Calculated properties

With r²SCAN+rVV10, we obtain for orthorhombic mercurous tellurite [Pma2, No. 28] a mean atomic volume of 19.4 Å³ per atom. Experimentally, Hg2TeO3 (Pma2) has a volume of 19.69 Å³/atom (diffraction).
Calculations on orthorhombic Bi2Ca [Cmcm, No. 63] with r²SCAN+rVV10 yield a mean atomic volume of 30.6 Å³ per atom. Experimentally, it has a volume of 30.82 Å³/atom (diffraction).
With r²SCAN+rVV10, we obtain for trigonal Sn2HfSeS5 [P3m1, No. 156] a mean atomic volume of 23.3 Å³ per atom.
Calculations on NaB5C [I4/mmm] with r²SCAN yield a mean atomic volume of 9.6 Å³ per atom.
With r²SCAN, we obtain for hexagonal ZnRe2 [P6_3/mmc, No. 194] a mean atomic volume of 14.5 Å³ per atom.
With r²SCAN, we obtain for tetragonal GaBe2CuS4 [I-4, No. 82] a mean atomic volume of 16.3 Å³ per atom.
Calculations on rhombohedral Na5SiP3O12 [R-3, No. 148] with GGA-PBEsol yield a mean atomic volume of 11.6 Å³ per atom.
With r²SCAN+D4, we obtain for BiCl3 [P-3] a mean atomic volume of 27.4 Å³ per atom. In experiments on BiCl3 (Pna21), the volume is 27.58 Å³/atom (diffraction).
With r²SCAN+rVV10, we obtain for cubic cesium hexachloroprotactinate(IV) [Fm-3m, No. 225] a mean atomic volume of 32.6 Å³ per atom.
With r²SCAN+rVV10, we obtain for RuB2 [Pmmn] a mean atomic volume of 8.9 Å³ per atom. When RuB2 (Pmmn) is measured, the volume is 8.97 Å³/atom (diffraction).
Calculations on B4COCl6 [R3m] with HSE06+D3 yield a mean atomic volume of 21.7 Å³ per atom. Experimentally, B4COCl6 (R3m) has a volume of 22.69 Å³/atom (292 K, diffraction).
Calculations on tetragonal Zn2Ir2Th [I4/mmm, No. 139] with r²SCAN yield a mean atomic volume of 18.3 Å³ per atom.
With r²SCAN, we obtain for tetragonal NiFeMn4 [P4/mmm, No. 123] a mean atomic volume of 12.8 Å³ per atom.
With r²SCAN, we obtain for trigonal CuLi6Si2 [P-3m1, No. 164] a mean atomic volume of 13.9 Å³ per atom.
With r²SCAN, we obtain for hexagonal Ru3LuB2 [P6/mmm, No. 191] a mean atomic volume of 12.8 Å³ per atom. In experiments on Ru3LuB2 (P6/mmm), the volume is 12.88 Å³/atom (diffraction).
With GGA-PBEsol, we obtain for SrGa3Ge [I4mm] a mean atomic volume of 21.1 Å³ per atom.